Calculated properties

In experiments on unstrained TiO2 (P42/mnm), the volume is 10.39 Å³/atom (diffraction).
Q: What does DFT (LDA) give for rutile TiO2 in P4_2/mnm ((001) plane strained biaxially by -1%)?
A: The volume is 10.0 Å³/atom.

In experiments on unstrained SnCoNb (F-43m), the volume is 17.53 Å³/atom (diffraction).
Q: What does PET-OMat-S+D3(BJ) (machine-learned potential) give for SnCoNb half-Heusler ((001) plane strained biaxially by +0.75%)?
A: The volume is 17.4 Å³/atom.

Measurements on CdTe (F-43m) find a volume of 34.01 Å³/atom (diffraction).
Q: What does Stillinger-Weber (force field) give for wurtzite CdTe in P6_3mc?
A: The volume is 34.0 Å³/atom.

Q: What does PET-MAD-S 1.6+D3(BJ) (machine-learned potential) give for BaBiS2F in P4/nmm?
A: The volume is 24.5 Å³/atom.

Task: estimate the SCAN result for cubic PbRbBr3 (at 6 GPa).
Answer: volume 34.3 Å³/atom

Task: estimate the DFT-PBE result for Pd3Mg in Cmmm (uniaxially strained by -2.4% along [001]).
Answer: volume 15.5 Å³/atom

Measurements on unstrained ZrOS (P213) find a volume of 15.40 Å³/atom (diffraction).
Q: What does MACE-MPA-0 (machine-learned potential) give for tetragonal ZrOS (uniaxially strained by +3% along [110])?
A: The volume is 14.1 Å³/atom.

Q: What does DFT-PBE give for ordered BeSe0.75S0.25 in P-43m ((111) plane strained biaxially by -1%)?
A: The volume is 16.4 Å³/atom.

Q: What does DFT-r2SCAN give for Mn2SrBaO6 in P-6m2 (uniaxially strained by -1.2% along [1-100]) (remark: not the ground state)?
A: The volume is 13.1 Å³/atom.

Task: estimate the DFT-PBE result for Cu2InGaO4 in Pnnm (+2% biaxial strain in the (100) plane).
Answer: volume 13.1 Å³/atom

Q: What does optB88-vdW give for SnPbTe2 in Pmma?
A: The volume is 35.3 Å³/atom.

Q: What does DFT-PBEsol give for MoNaO2 in R-3m?
A: The volume is 10.2 Å³/atom.

Task: estimate the rigid-ion Morse (force field) result for Ti3CaSr2O9 in Cmmm.
Answer: volume 11.8 Å³/atom

Task: estimate the PET-MAD-S 1.6 (machine-learned potential) result for hexagonal α-Al2S3 ((0001) plane strained biaxially by -1%).
Answer: volume 21.1 Å³/atom

Q: What does rigid-ion Morse (force field) give for ilmenite-type SnMgO3 in R-3 (uniaxially strained by -0.75% along [0001])?
A: The volume is 11.4 Å³/atom.

Task: estimate the DFT-r2SCAN result for ZnSn4S5 in I4/mmm.
Answer: volume 24.8 Å³/atom